## SnO (tin(II) oxide), two-dimensional structure, +0.8% in-plane uniaxial strain perpendicular to the shortest lattice vector
RPBE results
ionization energy: 5.17 eV

## KCsHCl in P4mm, +2.4% [001] uniaxial strain
HSE06@PBE results
theoretical lowest direct bandgap: 4.298 eV

## Al$_{3}$InZn$_{2}$O$_{8}$ in R$\bar{3}$m, at a pressure of 4 GPa
r2SCAN+D3(BJ) results
electron band mass: 0.34 m₀

## GeHf$_{2}$O$_{6}$ in C222, (100) in-plane biaxial strain of +1%
HSE06@PBE results
theoretical lowest direct bandgap: 6.089 eV

## Co$_{4}$N (tetracobalt nitride) in P$\bar{4}$3m
revTPSS results
net magnetic moment μ: 0.93 μB per atom

## ScInN2 in Pmm2, +0.75% biaxial strain in the (001) plane
GGA-PBE results
remark: doubtful
reciprocal of the direction-averaged inverse hole effective mass: 0.488 m₀

## CuMgClBr3, isolated sheet
GGA-PBEsol results
remark: doubtful
vacuum work function: 6.41 eV

## NbS2, sheet
GGA-PBE results
ΔH$_{f}$: -1.06 eV/atom

## GeS, sheet, -2% biaxial strain in its plane
GGA-PBE results
electron affinity (EA): 3.41 eV

## wurtzite indium monophosphide in P6$_{3}$mc, at a pressure of 0.5 GPa
GGA-PBE results
remark: without LO-TO splitting
highest-frequency Γ mode without LO–TO splitting: 317 cm-1
measured: InP (zinc blende (B3), F-43m) at ambient pressure: highest zone-centre phonon = 306.9 cm⁻¹ (confocal micro-Raman)

## SrTiO$_{3}$ (strontium titanium trioxide) in Amm2, +0.8% [100] uniaxial strain
PET-MAD-S 1.6 (machine-learned potential) results
volume: 12.0 Å^3/atom
measured: unstrained SrTiO3 (Pm-3m): volume = 11.91 Å³/atom (diffraction)

## Ge$_{3}$Si$_{3}$N$_{8}$ in C2, (100) in-plane biaxial strain of +4.5%
PBE0@PBE results
theoretical lowest direct bandgap: 4.736 eV

## Ni$_{3}$CoSi$_{4}$ in R3
SevenNet-0 (machine-learned potential) results
volume: 11.3 Å^3/atom

## La$_{2}$O$_{2}$Se (lanthanum oxyselenide) in P$\bar{3}$m1, -1% [0001] uniaxial strain
optB88-vdW results
reciprocal of the direction-averaged inverse hole effective mass: 0.933 m₀

## AgMo in Cmmm
PET-OMAD-S (machine-learned potential) results
compression modulus: 194 GPa

## CaCr4S8 in R-3m, no spin
GGA-PBE results
theoretical energy gap: 0.00 eV

## SnZrSr$_{2}$O$_{6}$ in I4/m, at a pressure of 6 GPa
rigid-ion Morse (force field) results
volume: 13.3 Å^3/atom

## SiGe in P6$_{3}$/mmc
MACE-MPA-0 (machine-learned potential) results
isotropic shear modulus μ (Hill approximation): 21.51 GPa
Young's modulus E in the Hill approximation: 58.99 GPa
relative total energy (P3m1 phase taken as zero): 334.4 meV per atom

## WMo$_{3}$Se$_{8}$ in Imm2, (010) in-plane biaxial strain of +1.2%
GFN1-xTB (tight binding) results
electron band mass: 1.02 m₀

## PtSnSe$_{2}$S$_{2}$, two-dimensional structure, biaxial in-plane strain ε = +1.5%
MACE-MPA-0+D3(BJ) (machine-learned potential) results
strain energy E$_{s}$: 5.246 meV per atom
avg. in-plane σ$_{2D}$ (tension > 0): 1.405 N/m

## Mg2InAl3O8 in R-3m
GGA-PBE results
remark: doubtful: it includes the strain energy of another functional's geometry
ΔH$_{f}$: -2.73 eV/atom

## monoclinic yttrium sesquioxide in C2/m
GGA-PBE results
ΔH$_{f}$: -3.57 eV/atom
measured: Y2O3 (C-type, Ia-3): formation enthalpy = -1905 kJ/mol

## GaInSeTe in R3m
RPBE+D3 results
ΔH$_{f}$: -0.43 eV/atom

## TiSiO4 in C2221
SevenNet-0 (machine-learned potential) results
isotropic shear modulus μ (Hill approximation): 22.09 GPa
Young's modulus E in the Hill approximation: 44.25 GPa
Poisson's ratio (Voigt–Reuss–Hill average): 0.002
longitudinal wave speed c$_{L}$ in a polycrystal: 4.717 km s⁻¹
v$_{t}$ (polycrystal): 3.333 km s⁻¹
θ$_{D}$ from the mean sound velocity: 399.9 K